crystal  space group  system  functional  remark  result  expt.
AlW4Ta5  P4/mmm, tetragonal  -  rMS-RPBEl  -  DOS near EF (about ±0.2 eV) 0.505 states/eV per atom  -
hcp Ni  -  -  LAK  -  DOS near EF (about ±0.2 eV) 0.995 states/eV per atom; Fermi-surface average of vF 3.817 10⁵ m/s; spin polarization around the Fermi energy -74.76 %; largest atomic spin magnetic moment 0.778 μB  Ni (fcc, Fm-3m): ordered moment 0.6 μB (for Ni, 0 K, neutron diffraction)
C2I4O2Pt2  C2/c  -  HSE06+D3(BJ)  -  computed E_gap 2.56 eV  -
SnZnAu2Sr  C2, monoclinic  -  DFT (r2SCAN)  -  DOS near EF (about ±0.4 eV) 0.415 states/eV per atom; energy relative to the ordered I-4m2 structure 7.087 meV per atom  -
ZnMg5S2Te4  P3m1, trigonal  -  DFT-PBEsol  without LO-TO splitting  ω_max(Γ) 368 1/cm  -
NbFePb2O6  Fm-3m, cubic  +2.4% uniaxial strain parallel to [110]  hybrid DFT (HSE06)  not the ground state  largest atomic spin magnetic moment 4.244 μB; ΔE vs. the undeformed cell 4.661 meV per atom; longitudinal stress in uniaxial tension (+) or compression (−) 5.061 GPa  unstrained PbFe0.5Nb0.5O3 (alloy, rhombohedral perovskite, R3): ordered moment 2.55 μB (polycrystal, for Fe, 4.2 K, neutron diffraction)
MnCs2F4  I4/mmm, tetragonal  -  DFT (r2SCAN)  -  net magnetization 0.00 μ_B/atom  -
FeRhPtAu5  Pmm2  -  PBEsol+DMFT  -  computed E_gap 0.00 eV  -
C15 Co2Nb  Fd-3m, cubic  -  DFT-PBEsol  -  V/N 12.3 A^3/atom  volume 12.95 Å³/atom (diffraction)
InCoSc3  P6_3/mmc, hexagonal  -  WC  -  DOS near EF (about ±0.2 eV) 0.976 states/eV per atom  -
TaNb2ZrS8  P-6m2  -  MS1  -  DOS near EF (about ±0.4 eV) 0.529 states/eV per atom  -
As2Te3  C2/m, monoclinic  -  PBEsol+D3(BJ)  doubtful: a label or description may not fit the structure that was computed  formation enthalpy -0.01 eV atom⁻¹  As2Te3 (monoclinic, C2/m): formation enthalpy -37.7 kJ/mol (298.15 K)